r2SCAN gives Sc₂GeSe (R3̄m) (applied [0001]–[11̄00] shear of +1.12%) (remark: without LO-TO splitting) a highest zone-center phonon of 262 cm⁻¹.

SOGGA11 predicts that WMoGeSi3 (Cm) has a formation energy of -0.22 eV per atom.

LDA predicts that rhombohedral LaGaO₃ (R3̄c) has a volume of 11.4 Å³ per atom. Measurements on it find a volume of 11.91 Å³/atom (diffraction).

r2SCAN predicts that RuIr₄ (R3̄m) has a lattice constant a of 2.707 Å, a lattice constant c of 33.26 Å, a density of 20.54 g/cm³ and a mean distance to the nearest neighbour of 2.693 Å.

r2SCAN gives CrB-type NbB an electron-phonon coupling constant λ of 0.251 and an electrons' mean free path at 300 K of 16.12 nm.

PET-MAD-S 1.6 (machine-learned potential) gives Zr2Pt2GaSb (I-42d) (at 4 GPa) (remark: without LO-TO splitting) a highest zone-center phonon of 237 cm⁻¹.

r2SCAN+rVV10 predicts that Nb6InSn (Pm-3) (+2% uniaxial strain along [001]) has a density of states within about 0.2 eV of the Fermi level of 1.310 states/eV per atom, an energy relative to the unstrained cell of 1.839 meV/atom and a uniaxial stress, positive in tension of 2.335 GPa.

PBEsol predicts that MnCo2Al (Fm-3m) (+0.8% biaxial strain in the (001) plane) has a lowest optical phonon at the zone centre (negative if imaginary) of 240.6 cm⁻¹.

GAM predicts that Cs₂Pb₂O₃ (R3̄m) (remark: without LO-TO splitting) has a highest zone-center phonon of 562 cm⁻¹.

HISS+SOC gives GaAlPBi (P3m1) (lattice fixed to that of GaAlPSb) (remark: doubtful: the gap is so narrow that the bands may be crossed or inverted) a calculated smallest direct gap of 0.151 eV.

r2SCAN+SOC predicts that TaW₃ (Immm) (biaxial ε_∥ = +1%, (001) plane) has a volume of 16.5 Å³ per atom.

PET-MAD-S 1.6 (machine-learned potential) predicts that Cs2K2ZnP2 (R-3m) has a volume of 38.5 Å³ per atom.

r2SCAN gives Mg₂NiPd (Fm3̄m) a density of states within about 0.2 eV of the Fermi level of 0.506 states/eV per atom, a mean Fermi velocity of 5.823 10⁵ m/s, a Drude plasma energy (mean over directions) of 6.530 eV and a resistivity times mean free path, ρλ (mean over directions) of 8.237 10⁻¹⁶ Ω m².

SevenNet-l3i5 (machine-learned potential) gives Ti₃MoC₃N (Amm2) a bulk modulus of 251 GPa.

HSE06 predicts that Cd₃In₂GaP₃Se₃ (Cm) has a shortest distance from P to its first shell of neighbours of 2.392 Å and a longest distance from P to its first shell of neighbours of 2.576 Å.

r2SCAN+D3(BJ)-ATM predicts that In₄GaAs₄Sb (I4̄m2) has a volume of 28.2 Å³ per atom.

r2SCAN+D3(BJ) predicts that CuAlTe2 (Pm) has a lattice constant a of 4.086 Å, a lattice constant b of 4.079 Å, a lattice constant c of 6.280 Å, a density of 5.485 g/cm³, a mean distance to the nearest neighbour of 2.631 Å and a β of the conventional cell of 90.85 °. Experiment gives CuAlTe2 (chalcopyrite, I-42d) a density of 5.47 g/cm³ (298 K).

PBEsol gives Ba3Cu2Cd2As4 (P-3m1) a lowest optical phonon at the zone centre (negative if imaginary) of 35.51 cm⁻¹.

PBEsol predicts that Ca₂SF₂ (P3̄m1) has a formation energy of -3.23 eV per atom.

BEEF-vdW predicts that La4Ga2Si3Ge3 (C2) (remark: doubtful: it includes the strain energy of another functional's geometry) has a formation energy of -0.67 eV per atom.

PBEsol predicts that W₂V₃MoCr₂ (I4mm) has a formation energy of -0.06 eV per atom.

PET-OMat-S (machine-learned potential) gives Pb₄Cd₂S₃Se₃ (C2/m) ([010] axis strained by +2.25%, remaining dimensions unchanged) an energy relative to the unstrained cell of 3.510 meV/atom and a uniaxial stress, positive in tension of 1.844 GPa.

optB88-vdW predicts that scheelite-type BaWO₄ (-3% biaxial strain parallel to (001), zero out-of-plane strain) has an energy relative to the unstrained cell of 18.25 meV/atom and a mean in-plane stress, positive in tension of -6.275 GPa.

HSE06 gives In3Ga3As2P4 (Pmm2) a calculated band gap of 1.35 eV.